When O<sub>8</sub>SiSnZn<sub>4</sub> (F-43m) is calculated with SevenNet-l3i5 (machine-learned potential) (remark: without LO-TO splitting), the highest phonon wavenumber at q = 0 (without LO–TO splitting) is 718 cm⁻¹.

When CdCrF<sub>6</sub>Li (P-31c) is calculated with PBE+U, the unit cell dimension a is 5.193 Å and the unit cell dimension c is 9.723 Å. In experiments on it, a = 5.08, c = 9.495 Å (powder X-ray diffraction).

When CoFe<sub>6</sub>Ni<sub>5</sub> (P4/mmm) (+1% biaxial strain in the (001) plane) is calculated with MEAM (force field), the cell volume per atom is 12 A^3/atom.

When a nanosheet of BiSb<sub>5</sub>Se<sub>9</sub> is calculated with HSE06@PBE, the computed E<sub>g</sub>^dir is 1.272 eV.

We ran DFT (PBEsol) on a nanosheet of VOBr (vanadium(III) oxide bromide) (+4% uniaxial strain along a shortest lattice vector, other dimensions held) and found that its density of states N(E) averaged over approximately E<sub>F</sub> ± 0.2 eV is 0.769 states/eV per atom, its near-E<sub>F</sub> spin polarization is 100 % and its highest spin moment of any atom is 1.845 μB.

When W4SSe7 (Cm) (+1.5% uniaxial strain along [100]) is calculated with PBE+D3(BJ), the total energy per atom referenced to zero strain is 0.719 meV atom⁻¹ and the uniaxial stress σ (positive in tension) is 0.828 GPa.

We ran r2SCAN meta-GGA on ordered InAs<sub>0.25</sub>P<sub>0.75</sub> (P-43m) (remark: doubtful: it includes the strain energy of another functional's geometry) and found that its ΔH<sub>f</sub> is -0.4 eV atom⁻¹.

We ran PBE+D3(BJ) on VHfTaS6 (P3m1) and found that its density of states N(E) averaged over approximately E<sub>F</sub> ± 0.2 eV is 0.345 states/eV per atom, its near-E<sub>F</sub> spin polarization is 36.53 % and its highest spin moment of any atom is 1.099 μB.

We ran r2SCAN+D3(BJ) on VReSTe3 (P3m1) (at 1 GPa) and found that its relative change in volume ΔV/V<sub>0</sub> is -2.813 %.

We ran SCAN on LaTeCl (P4/nmm) and found that its electron effective mass m* is 0.43 m_e.

We ran PET-OMat-S (machine-learned potential) on forsterite (dimagnesium silicate) (Pnma) (-1.5% uniaxial strain along [100]) and found that its total energy per atom referenced to zero strain is 1.216 meV atom⁻¹ and its uniaxial stress σ (positive in tension) is -2.410 GPa.

We ran DFT (PBEsol) on ordered Mg<sub>0.5</sub>Zn<sub>0.5</sub>O (P3m1) (P3m1 order with 33% unlike pairs) and found that its ΔH<sub>f</sub> is -2.1 eV atom⁻¹.

We ran rev-vdW-DF2 on VSiCSn (P3m1) and found that its density of states N(E) averaged over approximately E<sub>F</sub> ± 0.2 eV is 0.556 states/eV per atom, its average band velocity magnitude at E<sub>F</sub> is 2.427 10⁵ m/s, its near-E<sub>F</sub> spin polarization is 45.06 % and its highest spin moment of any atom is 2.297 μB.

When sinoite (disilicon dinitride oxide) (+0.5% uniaxial strain along [001]) is calculated with DFT (PBE), the computed E<sub>g</sub>^dir is 4.884 eV.

We ran DFT (PBEsol) on Hf<sub>3</sub>O<sub>4</sub>Si (Imm2) and found that its ΔH<sub>f</sub> is -2.2 eV atom⁻¹.

We ran DFT-LDA on CS<sub>2</sub>Ti<sub>2</sub> (I4/mmm) (at 6 GPa) (remark: doubtful) and found that its density of states N(E) averaged over approximately E<sub>F</sub> ± 0.2 eV is 0.312 states/eV per atom.

We ran DFT (PBEsol) on ordered Sn<sub>0.7</sub>Si<sub>0.3</sub> (R3m) and found that its cell volume per atom is 30 A^3/atom.

When BeCd<sub>5</sub>Se<sub>6</sub> (P-3m1) is calculated with SevenNet-l3i5 (machine-learned potential), the cell volume per atom is 22 A^3/atom.

We ran HSE06 hybrid DFT on Ag<sub>2</sub>Cl<sub>6</sub>LiSc (Fm-3m) and found that its computed E<sub>g</sub>^dir is 3.165 eV.

We ran PET-OMAD-S (machine-learned potential) on ordered Ge<sub>0.25</sub>Si<sub>0.75</sub> (R3) and found that its cell volume per atom is 21 A^3/atom.

When Bi<sub>2</sub>ClLuO<sub>4</sub> (P4/mmm) (-1.5% biaxial strain in the (001) plane, other dimensions held) is calculated with PET-OMat-S+D3(BJ) (machine-learned potential), the total energy per atom referenced to zero strain is 6.555 meV atom⁻¹ and the mean in-plane stress σ<sub>∥</sub> (positive = tensile) is -4.479 GPa.

We ran DFT (PBE) on Pb<sub>2</sub>ZrTiO<sub>6</sub> (lead zirconate titanate 50/50) (Pmm2) (started as Pmm2) (remark: without LO-TO splitting) and found that its highest phonon wavenumber at q = 0 (without LO–TO splitting) is 718 cm⁻¹.

When PbZrO<sub>3</sub> (lead zirconium oxide) (Amm2) (+1.5% uniaxial strain along [010]) is calculated with DFT (PBEsol) (remark: without LO-TO splitting), the highest phonon wavenumber at q = 0 (without LO–TO splitting) is 550 cm⁻¹.

When Al<sub>3</sub>Ga<sub>4</sub>P<sub>7</sub> (R3m) (R3m order with 43% unlike pairs) is calculated with GFN1-xTB (tight binding), the relative energy taking the R3m atomic ordering with 29% unlike-species pairs as zero is -9.848 meV atom⁻¹.

We ran DFT-LDA on CdS<sub>2</sub>Te<sub>2</sub>Zn<sub>3</sub> (P-4m2) (-0.8% biaxial strain in the (001) plane) and found that its computed E<sub>g</sub>^dir is 0.916 eV.

When ordered AlP<sub>0.75</sub>As<sub>0.25</sub> (Cm) (-3.6% uniaxial strain along [010], other dimensions held) is calculated with HSE06@PBE, the computed VBM–CBM gap is 1.8 eV.

We ran MACE-MPA-0 (machine-learned potential) on LiO<sub>6</sub>SbZr<sub>2</sub> (P4/mmm) and found that its cell volume per atom is 14 A^3/atom.

We ran PBE+D3(BJ) on 1T-SnSe2 (P-3m1) and found that its cell volume per atom is 26 A^3/atom. When it is measured, the volume is 25.74 Å³/atom (diffraction).

We ran DFT (PBEsol) on zinc-blende cadmium(II) telluride and found that its ΔH<sub>f</sub> is -0.4 eV atom⁻¹. Experiment gives it a formation enthalpy of -92.5 kJ/mol (single crystal, 298 K).

When MoRu (P-6m2) (+2.4% biaxial strain in the (0001) plane, other dimensions held) is calculated with PET-OMAD-S (machine-learned potential), the total energy per atom referenced to zero strain is 30.04 meV atom⁻¹ and the mean in-plane stress σ<sub>∥</sub> (positive = tensile) is 13.24 GPa.

We ran r2SCAN meta-GGA on KLaNb<sub>2</sub>O<sub>6</sub> (P4/mmm) and found that its density of states N(E) averaged over approximately E<sub>F</sub> ± 0.2 eV is 0.288 states/eV per atom.

We ran rev-vdW-DF2 on Ge<sub>2</sub>S<sub>5</sub>Sc<sub>2</sub> (P-3m1) and found that its cell volume per atom is 21 A^3/atom.